Calculated properties

Task: estimate the r2SCAN result for CsClF2 (space group Pnnm, orthorhombic).
Answer: computed maximum gap around the Fermi energy 4.293 eV and computed occupied-unoccupied gap 4.293 eV

Task: estimate the r2SCAN result for a Cr_Ag center in delafossite silver indium oxide (7.69% Cr) (remark: doubtful: the moment doesn't fit the electron count, so bands are partly filled on this k-mesh).
Answer: computed maximum gap around the Fermi energy 0.483 eV and computed occupied-unoccupied gap 0.000 eV
As measured, undoped AgInO2 (α, delafossite, R-3m) has a band gap of 1.9 eV.

Task: estimate the HSE06 result for Au substituting for Ag in Ag2HgSe2 (space group P-1) (1 in 14).
Answer: computed maximum gap around the Fermi energy 1.431 eV and computed occupied-unoccupied gap 1.431 eV

Task: estimate the PBEsol result for a Ga_Cd center (site 2 of 2) in ordered Mg0.5Cd0.25Zn0.25S (space group P3m1, trigonal) (1 in 6).
Answer: computed maximum gap around the Fermi energy 1.448 eV and computed occupied-unoccupied gap 0.000 eV

Q: What does LDA give for an Ag_Pb center (site 2 of 3) in TiPb3O5 (space group P2_1, monoclinic) (8.33% Ag)?
A: The computed maximum gap around the Fermi energy is 2.084 eV and the computed occupied-unoccupied gap is 0.509 eV.

Q: What does r2SCAN give for a neutral V_C center in CdAg3RbC6N6 (space group P312, trigonal) (34-atom cell)?
A: The computed maximum gap around the Fermi energy is 1.963 eV and the computed occupied-unoccupied gap is 1.963 eV.

Task: estimate the HLE17 result for a neutral H_i center in Ba2AlTaO6 (barium aluminum tantalate) (space group Fm-3m, cubic) (40-atom cell).
Answer: computed maximum gap around the Fermi energy 3.660 eV and computed occupied-unoccupied gap 0.000 eV

Task: estimate the HSE06 result for a Cl_Te center (next to 6 Pb) in SnPb2STe2 (space group P3m1, trigonal) (1 in 8) (remark: doubtful: the cells may differ in a second way, such as a distortion that only some of them made, so their differences needn't come from the stated change).
Answer: computed maximum gap around the Fermi energy 0.569 eV and computed occupied-unoccupied gap 0.000 eV

Q: What does DSH give for Te substituting for Br in Rb2CuAuCl2Br4 (space group I4/mmm) (1 in 12) (remark: doubtful)?
A: The computed maximum gap around the Fermi energy is 0.206 eV.

Q: What does HSE06 give for a neutral Mg interstitial in MgHgZnS3 (space group P3m1) (48-atom cell)?
A: The computed maximum gap around the Fermi energy is 0.725 eV and the computed occupied-unoccupied gap is 0.725 eV.

Q: What does PBEsol give for a Sn_Ta center in Ta2O5 (tantala) (space group Cmmm, orthorhombic) (25% Sn)?
A: The computed maximum gap around the Fermi energy is 2.411 eV and the computed occupied-unoccupied gap is 0.000 eV.
Measurements on undoped Ta2O5 (phase not stated) find a band gap of 3.9 eV.

Task: estimate the HSE06 result for a Pb_Bi center (site 2 of 2) in InBi2ScO6 (space group R3, rhombohedral) (1 in 8).
Answer: computed maximum gap around the Fermi energy 2.590 eV, computed occupied-unoccupied gap 1.131 eV, total spin magnetic moment of the cell 1 Bohr magnetons and maximum site-projected spin moment 0.199 Bohr magnetons

Task: estimate the HSE06 result for V substituting for Sc in wolframite-type ScNbO4 (space group P2/c) (1 in 4).
Answer: computed maximum gap around the Fermi energy 3.103 eV, computed occupied-unoccupied gap 3.103 eV, total spin magnetic moment of the cell 2 Bohr magnetons and maximum site-projected spin moment 1.668 Bohr magnetons
Measurements on undoped ScNbO4 (monoclinic wolframite-type, P2/c) find a band gap of 4.8 eV (powder, UV-vis diffuse reflectance).

Task: estimate the r2SCAN+D3(BJ) result for an O_N center (site 4 of 4) in Sc6YN7 (space group Immm, orthorhombic) (1 in 14).
Answer: computed maximum gap around the Fermi energy 0.500 eV and computed occupied-unoccupied gap 0.000 eV

Task: estimate the HSE06 result for Li substituting for Cd (site 2 of 3) in Cd3HgS4 (space group Pm) (1 in 12).
Answer: computed maximum gap around the Fermi energy 1.778 eV and computed occupied-unoccupied gap 0.000 eV

Q: What does LDA give for Na substituting for Sr in SrY2O4 (space group Cmcm) (25% Na) (remark: doubtful: the moment doesn't fit the electron count, so bands are partly filled on this k-mesh)?
A: The computed maximum gap around the Fermi energy is 3.130 eV and the computed occupied-unoccupied gap is 0.000 eV.
Measurements on undoped SrY2O4 (Pnma) find a band gap of 6.1 eV (vacuum-ultraviolet reflectance).

Q: What does evGW@r2SCAN give for a neutral V_Sc center (6-fold site) in ordered Sc1.5Al1.5NO3 (space group C2/m, monoclinic) (28-atom cell) (remark: doubtful)?
A: The computed maximum gap around the Fermi energy is 2.068 eV.

Task: estimate the r2SCAN+D4 result for a neutral Cu-on-Ga antisite in CuCd2GaS4 (space group Cm) (32-atom cell) (remark: doubtful).
Answer: computed maximum gap around the Fermi energy 0.612 eV

Q: What does HSE06 give for a neutral Se vacancy (site 3 of 3) in Zn4SSe3 (space group Cm) (32-atom cell)?
A: The computed maximum gap around the Fermi energy is 2.784 eV and the computed occupied-unoccupied gap is 2.784 eV.

Q: What does HSE06 give for a C_O center (4-fold site) in high-pressure clinoenstatite (magnesium metasilicate) (1 in 24)?
A: The computed maximum gap around the Fermi energy is 3.563 eV, the computed occupied-unoccupied gap is 3.563 eV, the total spin magnetic moment of the cell is 2 Bohr magnetons and the maximum site-projected spin moment is 0.964 Bohr magnetons.
Experiment gives undoped MgSiO3 (enstatite, Pbca) a band gap of 8.8 eV (300 K, normal-incidence specular reflectance).

Q: What does M06-SX give for a neutral O_i center in Zr3GeO8 (space group I-42m, tetragonal) (24-atom cell)?
A: The computed maximum gap around the Fermi energy is 6.245 eV and the computed occupied-unoccupied gap is 6.245 eV.

Q: What does LDA give for C substituting for N (next to 1 Ge and 3 Si) in ZrGe2Si3N8 (space group Imm2) (1 in 16)?
A: The computed maximum gap around the Fermi energy is 1.300 eV and the computed occupied-unoccupied gap is 0.000 eV.

Q: What does r2SCAN give for a neutral K vacancy (14-fold site) in K3Cu3P2 (space group R-3m) (32-atom cell)?
A: The computed maximum gap around the Fermi energy is 1.530 eV and the computed occupied-unoccupied gap is 0.000 eV.

Task: estimate the evGW@r2SCAN result for a neutral O vacancy (site 3 of 4) in Ag3AsO4 (space group P-1) (32-atom cell).
Answer: computed maximum gap around the Fermi energy 2.354 eV and computed occupied-unoccupied gap 2.354 eV
Measurements on undoped Ag3AsO4 (P-43n) find a band gap of 1.55 eV (powder, diffuse reflectance).